DFT results

formula	symmetry	system	theory	cell volume per atom [A^3/atom]	lab value
Pt3NiGeSi3	Pm	at 5 GPa	r2SCAN	14	-
In2Al4PAs5	P3m1	-	PBEsol	19	-
Ni2FeTi2Zr	#11	under biaxial strain of +1% in the (001) plane	PET-OMAD-S (machine-learned potential)	14	-
ordered Mg0.5Zn0.5O	#156	+0.8% uniaxial strain parallel to [0001]	PET-OMat-S (machine-learned potential)	12	-
TlI-type AgCl	Cmcm	-	LDA	19	AgCl (Fm-3m): volume = 21.33 Å³/atom (diffraction)
AlB2N3	#36	at p = 8 GPa	PET-MAD-S 1.6 (machine-learned potential)	7	-
CuTa	#12	under biaxial strain of +2% in the (010) plane	optB88-vdW	16	-
GaKSiO4	#173	-	r2SCAN	15	-
cubic perovskite ZrBaO3	-	under biaxial strain of -1% in the (111) plane	rigid-ion Morse (force field)	15	unstrained ZrBaO3 (Pm-3m): volume = 14.73 Å³/atom (diffraction)
GeBiSb3S7	#156	at p = 1 GPa	r2SCAN+rVV10	23	-
CO2	#180	-	SevenNet-l3i5 (machine-learned potential)	8	CO2 (Pa-3): volume = 14.82 Å³/atom (150 K, diffraction)
A15 IrTi3	-	-	PBE	16	volume = 15.71 Å³/atom (diffraction)